Simulation summary

1. rock-salt LiBr [Fm-3m]: DFT (r2SCAN) volume 20.6 Å³/atom; vs observed: volume = 20.81 Å³/atom (diffraction)
2. orthorhombic Pb8PtPd [C222, no. 21]: EAM (force field) volume 29.0 Å³/atom
3. beta-InSe [P63/mmc, no. 194]: PBE+D3(BJ) volume 29.2 Å³/atom
4. tetragonal NbN [I41md, no. 109]: PET-MAD-S 1.6 (machine-learned potential) volume 10.9 Å³/atom; vs observed: NbN (Fm-3m): volume = 10.47 Å³/atom (diffraction)
5. monoclinic Ni2Co2Fe [C2/m, no. 12]: MEAM (force field) volume 11.2 Å³/atom
6. TaNbP2 [C2]: DFT-PBE volume 15.9 Å³/atom
7. rhombohedral GaInO3 [R-3, no. 148]: SevenNet-l3i5 (machine-learned potential) volume 11.6 Å³/atom; vs observed: GaInO3 (P63/mmc): volume = 11.42 Å³/atom (diffraction)
8. CdZnSe2 [R3m]: DFT-PBEsol volume 25.2 Å³/atom
9. orthorhombic TiSe [Pnma, no. 62]: SevenNet-l3i5 (machine-learned potential) volume 17.7 Å³/atom; vs observed: volume = 17.56 Å³/atom (diffraction)
10. cubic RbCsGeF6 [F-43m, no. 216]: SevenNet-l3i5 (machine-learned potential) volume 20.1 Å³/atom
11. orthorhombic MoWSe4 [Pmma, no. 51]: PET-MAD-S 1.6+D3(BJ) (machine-learned potential) volume 20.8 Å³/atom
12. Ge3Si [P3m1]: DFT-PBEsol volume 22.1 Å³/atom
13. rhombohedral Zn2STe [R3m, no. 160]: SevenNet-l3i5 (machine-learned potential) volume 25.0 Å³/atom
14. cubic TiBaO3 [Pm-3m, no. 221]: DFT-PBE volume 13.2 Å³/atom; vs observed: volume = 12.87 Å³/atom (diffraction)
15. monoclinic ZnHg3Se2Te2 [Cm, no. 8]: DFT (r2SCAN) volume 30.6 Å³/atom
16. orthorhombic BiNiP [Pca21, no. 29]: DFT-PBEsol volume 17.8 Å³/atom
17. monoclinic TaTiO4 [P21/c, no. 14]: DFT-PBE volume 11.5 Å³/atom
18. trigonal Si2CGe [P3m1, no. 156]: DFT-PBEsol volume 15.1 Å³/atom
19. In4AlP3SbAs [Pm]: PET-MAD-S 1.6 (machine-learned potential) volume 26.8 Å³/atom
20. MnP-type PdGe: PET-OMAD-S (machine-learned potential) volume 15.8 Å³/atom; vs observed: volume = 15.75 Å³/atom (diffraction)
21. rhombohedral Mg2SSe [R-3m, no. 166]: RPBE volume 20.4 Å³/atom
22. CdCu2 Laves phase [P63/mmc, no. 194]: PBE+D4 volume 14.5 Å³/atom
23. monoclinic TaHf7C5 [Cm, no. 8]: MACE-MPA-0 (machine-learned potential) volume 14.9 Å³/atom
24. scheelite NbLaO4: vdW-DF2 volume 15.3 Å³/atom; vs observed: NbLaO4 (C2/c): volume = 13.95 Å³/atom (diffraction)
25. Ge [Ia-3]: PET-MAD-S 1.6 (machine-learned potential) volume 21.2 Å³/atom; vs observed: Ge (Fd-3m): volume = 22.63 Å³/atom (298 K, diffraction)
26. rhombohedral ZnMgTeSe [R3m, no. 160]: MACE-MPA-0 (machine-learned potential) volume 29.0 Å³/atom
27. cubic In4CdZnO8 [F-43m, no. 216]: MACE-MPA-0+D3(BJ) (machine-learned potential) volume 13.6 Å³/atom
28. tetragonal Cd3CaGe [P4/nmm, no. 129]: PET-MAD-S 1.6 (machine-learned potential) volume 23.7 Å³/atom
29. Rb2CdCl4 [I4/mmm]: MS2 volume 31.8 Å³/atom
30. RbO [Immm]: DFT (r2SCAN) volume 22.2 Å³/atom
31. tetragonal Ga2SbP [P-4m2, no. 115]: PBEsol+D3 volume 24.1 Å³/atom
32. α-cristobalite SiO2: DFT-PBEsol volume 14.9 Å³/atom; vs observed: volume = 14.27 Å³/atom (296 K, diffraction)